* Nb3Co2Cu in P4/mmm, No. 123: r²SCAN average DOS within approximately ±0.4 eV of the Fermi level 0.975 states/eV per atom
* TiAu8 in I4/mmm, No. 139: r²SCAN density ρ 17.19 g/cc, average nearest-neighbor distance ⟨dNN⟩ 2.846 angstrom, a 8.895 angstrom, c-axis lattice parameter 3.964 angstrom, average nearest-neighbor distance around Au (CN = 12) 2.919 angstrom
* RbCO2 in Pbam, No. 55, (010) slab, 16.9 Å thick layer: r²SCAN+D3(BJ) E_surf 1.6 J m⁻²
* SrMg5Sn2O in Cm, No. 8: SevenNet-l3i5 (machine-learned potential) cell volume per atom 21 Å³ per atom
* MgSc3Pd2 in P4/mmm, No. 123, (110) slab, 11.9 Å thick layer: LDA vacuum work function 3.8 eV
* La4SbSe2S in Imma, No. 74: HISS calculated Eg 0.0 eV
* TiTa2VSi8 in C2, neutral H interstitial, 36-atom cell: rev-vdW-DF2 average DOS within approximately ±0.4 eV of the Fermi level 0.434 states/eV per atom
* scheelite-type calcium molybdenum oxide, Ga_Ca defect, 1/4 substitution: PBEsol a 5.166 angstrom, c-axis lattice parameter 11.34 angstrom, doped-site bond distance d_avg, averaged over the 8 nearest neighbours 2.436 angstrom, change in average atomic volume -1.210 %
* TiWCu in P4/nmm, No. 129: HSE06 cell volume per atom 15 Å³ per atom
* MgTi4N5 in Immm, No. 71, (010) slab, 8.4 Å thick layer: EV93 average DOS within approximately ±0.2 eV of the Fermi level 0.312 states/eV per atom
* In5GaSb6 in Cm, No. 8: r²SCAN a 15.22 angstrom, length of lattice vector b 4.583 angstrom, c-axis lattice parameter 13.01 angstrom
* Ti3V2N4 in C2/m: r²SCAN+D3(BJ)-ATM cell volume per atom 10 Å³ per atom
* La6AsP2Te3 in P-1: AM05 average DOS within approximately ±0.4 eV of the Fermi level 0.418 states/eV per atom
* Mo7CrN8 in P3m1, No. 156: r²SCAN E_f -0.5 eV atom⁻¹
* monoclinic arsenic(III) telluride, vanadium dopant on a Te site (site 3 of 3), 1/18 substitution: rVV10 (remark: doubtful) M_tot per cell 1 μB
* Ag3PS4 (silver orthothiophosphate) in Pmn2_1, No. 31, vanadium dopant on a P site, 1/4 substitution: r²SCAN substitution energy -1.8 eV
* CoAl6 in P-1, No. 2: r²SCAN average DOS within approximately ±0.4 eV of the Fermi level 0.388 states/eV per atom
* ordered Mg0.25Zn0.75Te in P3m1, No. 156, (11-20) slab, 6.5 Å thick layer: HSE06 E_surf 0.3 J m⁻²
* CrS2 in R3m, neutral Cr vacancy, 48-atom cell: rVV10 (remark: doubtful: the moment doesn't fit the electron count, so bands are partly filled on this k-mesh) M_tot per cell 4.141 μB, maximum site-projected spin moment 0.652 μB
* YBiO3 in R3c, No. 161, Si_Bi defect, 1/6 substitution: r²SCAN substitution energy -0.6 eV
* 2H-tantalum disulphide in P6_3/mmc, No. 194, freestanding sheet, 3 monolayers: rev-vdW-DF2 vacuum work function 6.2 eV; vs expt.: TaS2 (P63/mmc): work function = 5.6 eV
* PtAgCu3 in I4mm, No. 107, neutral H_i defect, 25 atoms per supercell: AM05 (remark: doubtful) average DOS within approximately ±0.4 eV of the Fermi level 0.368 states/eV per atom
* rock-salt zirconium(III) nitride in Fm-3m, No. 225, Ca_Zr defect, 1/27 substitution: HSE06 (remark: doubtful) substitution energy 1.2 eV
* Ni5Cu in P-6m2, No. 187: PET-OMat-S (machine-learned potential) E_f 0.0 eV atom⁻¹